Computed values

crystal & case & method & lattice constant a [Å] & lattice constant b [Å] & lattice constant c [Å] & density [g/cm³] & mean distance to the nearest neighbour [Å] & shortest distance from Li to its first shell of neighbours [Å] & experiment \\
\hline
clinopyroxene-type LiVO3 & uniaxially strained by -3% along [001] & PBEsol & 10.28 & 8.424 & 5.651 & 3.085 & 1.739 & 1.975 & LiVO3 (C2/c): a = 10.155, b = 8.421, c = 5.881 Å (powder XRD, on the paper's own axes); unstrained LiVO3 (monoclinic, C2/c): density = 3.0005 g/cm³ \\